| Compound | Space group | System | Theory | Remark | Calculated band gap [eV] | measured |
|---|---|---|---|---|---|---|
| Pd8Sn | No. 139 | (1 1 0) slab, 5.9 Å film | DFT-PBEsol | - | 0.00 | - |
| CaHOF | No. 31 | (1 0 0) slab, 5.3 Å film | DFT-r2SCAN | - | 4.33 | - |
| Mg2PtSn | No. 194 | (0001) slab, 4.2 Å film | DFT-PBEsol | - | 0.00 | - |
| SrPdNiGa5 | No. 44 | (0 1 0) slab, 10.7 Å film | HSE12s | - | 0.00 | - |
| LaNiGa | No. 194 | (11-20) slab, 8.5 Å film | HSEsol | - | 0.00 | - |
| PbCuF4 | C2/m | - | DFT-HSE06 | - | 4.02 | - |
| Y2Mg3Ge2 | P-1 | - | r²SCAN+D3(BJ)-ATM | - | 0.00 | - |
| W2Mo | No. 63 | (0 0 1) slab, 4.5 Å film | DFT-r2SCAN | - | 0.00 | - |
| Sc3IrGa5 | P-62m | (10-10) surface, 5.7 Å film | DFT-r2SCAN | - | 0.00 | - |
| CsAgBiCl6 | No. 5 | - | HSEsol | - | 0.00 | - |
| OsGa2 | No. 70 | (0 0 1) slab, 4.3 Å film | DFT-HSE06 | - | 0.00 | - |
| Ta2W2S7Se | No. 8 | isolated sheet, 2 layers | HISS | - | 0.43 | - |
| Cu2In2SiGeSe8 | No. 5 | - | evGW@r²SCAN | - | 1.92 | - |
| La4PS3 | No. 139 | - | DFT-HSE06 | - | 0.00 | - |
| PbSnTe2 | No. 160 | (11-20) slab, 6.6 Å film | DFT-HSE06 | - | 0.97 | - |
| ScAl2 | P63/mmc | (10-10) surface, 4.6 Å film | HISS | - | 0.00 | bulk ScAl2 (C15 (Cu2Mg type), Fd-3m): band gap = 0 eV (a metal, no gap) |
| BaSrTe2 | No. 160 | (11-20) slab, 4.7 Å film | HISS | - | 2.76 | - |
| VW2GeSi5 | No. 42 | - | HISS | - | 0.00 | - |
| BaNiF6 | R-3m | (11-20) surface, 3.7 Å film | HISS+SOC | - | 5.13 | - |
| LaCN2F | No. 11 | (1 1 0) slab, 12.6 Å film | DFT-PBEsol | - | 2.81 | - |
| Sc6MoAs2 | No. 189 | - | WC | - | 0.00 | - |
| Y2IrNi | No. 11 | (0 1 0) slab, 8.1 Å film | HISS+SOC | - | 0.00 | - |
| MgV2Se4 | No. 12 | (0 1 0) slab, 6.8 Å film | DFT-PBEsol | - | 0.26 | - |
| Ni6Zn2N | - | (111) film, about 12 Å thick (on the ordered crystal's own axes), with Cu for the outermost Ni | DFT-HSE06 | - | 0.00 | - |
| Zr3InC | No. 12 | (1 1 0) slab, 8.4 Å film | r²SCAN+SOC | - | 0.00 | - |
| HfZrTiNi4As3P | Pm | - | DFT-HSE06 | - | 0.00 | - |
| AgZn2GaO4 | No. 42 | - | LAK | - | 0.67 | - |
| SnGeS3 | No. 14 | isolated sheet, 2 layers | HSE06@PBE | - | 2.38 | bulk SnGeS3 (P21/c): band gap = 2.23 eV |
| SrSeO3 | P21/m | (100) surface, 12.6 Å film | HSE12 | - | 5.58 | - |
| CeNi2Si2 | I4/mmm | (100) surface, 6.0 Å film | DFT-r2SCAN | - | 0.00 | bulk CeNi2Si2 (I4/mmm): band gap = 0 eV (a metal, no gap) |
| TiAgCuAl | No. 99 | (1 1 0) slab, 4.0 Å film | TM | - | 0.00 | - |
| ScMoO2 | No. 166 | (11-20) slab, 6.0 Å film | vdW-DF-cx | doubtful: the gap is so narrow that the bands may be crossed or inverted | 0.13 | - |